Computed values

Within r²SCAN, cubic perovskite SrTaO3 (No. 221) is found to have a modulus of elasticity in shear of 88 GPa and a Young's modulus E of 229 GPa.
Within r²SCAN, CsLuO2 (R-3m) is found to have a mean atomic volume of 18 Å³/atom.
Within r²SCAN, TaCo (Pm-3m) is found to have an E_form of -0.2 eV per atom.
CdBeS2 (P212121) was studied in r2SCAN+rVV10, where its calculated electronic band gap equals 3.0 eV.
LiGdAg8Cd2Ge4Te8Se8 (No. 5) was studied in r2SCAN+rVV10, where its E_form equals -0.3 eV per atom.
Fe3Ga4 (No. 12) was studied in r²SCAN, where its bulk elastic modulus equals 125 GPa.
Within r²SCAN, FePt2 (No. 139) is found to have an E_form of -0.3 eV per atom.
Hf5Nb2C6O2 (No. 166) was studied in r²SCAN, where its bulk elastic modulus equals 138 GPa.
In experiments on LiO2 (Pnnm), the volume is 9.61 Å³/atom (diffraction). Within r2SCANh, marcasite LiO2 (Pnnm) is found to have a mean atomic volume of 9 Å³/atom.
BiCu3Ni4O12 (No. 204) was studied in r2SCAN+rVV10, where its mean atomic volume equals 9 Å³/atom.
Within B3LYP, Bi7AlSi8O28 (C2) is found to have a mean atomic volume of 14 Å³/atom.
Sc2MoGaC2 (No. 194) was studied in r²SCAN, where its modulus of elasticity in shear equals 99 GPa and its Young's modulus E equals 242 GPa.
Within r²SCAN, a (101) slab of FeNiP (No. 62) is found to have a surface energy σ of 1.6 J/m^2.
Within r2SCAN+rVV10, Mg3Zn12AlOF31 (No. 8) is found to have a bulk elastic modulus of 118 GPa.
Li2MgHf2N4 (No. 6) was studied in HSE06, where its calculated direct band gap equals 3.09 eV and its bandgap calculated with spin–orbit coupling (SOC) equals 2.93 eV.
The (10-1) surface of TbB3O6 (C2/c) was studied in r²SCAN (remark: 4f levels left out), where its E_vac − E_VBM equals 6.8 eV.
Within r²SCAN, NaPtGa2 (R-3m) is found to have an E_form of -0.5 eV per atom.
Within HSE06, ordered BeTe0.2S0.8 (No. 4) is found to have a mean atomic volume of 16 Å³/atom.
Ca3Gd9Al13Si7O44N4 (C2) was studied in PBEsol ΔSCF, where its Stokes shift of the Ce³⁺ emission equals 0.39 eV.
Within r2SCAN+rVV10, LiBaCuSnS4 (No. 82) is found to have an E_form of -1.2 eV per atom.
ordered Ge1.5Si1.5N4 (No. 174) was studied in HSE06, where its calculated direct band gap equals 4.86 eV, its bandgap calculated with spin–orbit coupling (SOC) equals 4.86 eV, its mass per unit volume equals 4.35 g/cm3 and its decomposition energy (negative if stable) equals 11 meV atom⁻¹.
A (001) slab of Sc5ON4 (No. 87) was studied in r²SCAN, where its surface energy σ equals 1.4 J/m^2.
KSc6Te6Se3 (P-31m) was studied in r2SCAN+rVV10, where its net magnetization equals 0.0 μB per atom.
GdBi16CrGe14Te48 (P31m) was studied in r2SCAN+rVV10, where its mass per unit volume equals 6.57 g/cm3, its decomposition energy (negative if stable) equals 25 meV atom⁻¹, its cohesive energy per atom equals 3.05 eV per atom and its DOS at EF equals 0.00 per eV per atom.
Zn2InAsTe2 (No. 156) was studied in r2SCAN+rVV10, where its modulus of elasticity in shear equals 26 GPa and its Young's modulus E equals 67 GPa.
rocksaline MgWN2 was studied in r2SCAN, quasi-harmonic to first order, where its axial thermal expansivity (1/c)(dc/dT) at 300 K from the r2SCAN meta-GGA equals 6.0 ppm/°C.
Within r2SCAN+rVV10, MgSe (No. 129) is found to have a mean atomic volume of 24 Å³/atom.
RhPd2As6 (No. 61) was studied in r²SCAN, where its net magnetization equals 0.0 μB per atom.
Within a hybrid's calculation of manganese's light (HSE06 ΔSCF on r2SCAN+U's structure, scaled to measurement), calcium-ferrite-type CaGa2O4 (ion: Mn2+) (remark: relaxed in a mixed state, so perhaps too high) is found to have a Mn²⁺ emission energy of 1.41 eV.
Lu2O(CO3)2 (No. 84) was studied in r2SCAN+rVV10, where its E_form equals -2.5 eV per atom.
Within GGA-PBEsol, BiAsO4 (P21/c) is found to have a modulus of elasticity in shear of 42 GPa and a Young's modulus E of 109 GPa.
LaCuTeS (P21/c) was studied in r2SCAN+rVV10, where its mass per unit volume equals 6.44 g/cm3, its decomposition energy (negative if stable) equals -27 meV atom⁻¹ and its cohesive energy per atom equals 5.00 eV per atom.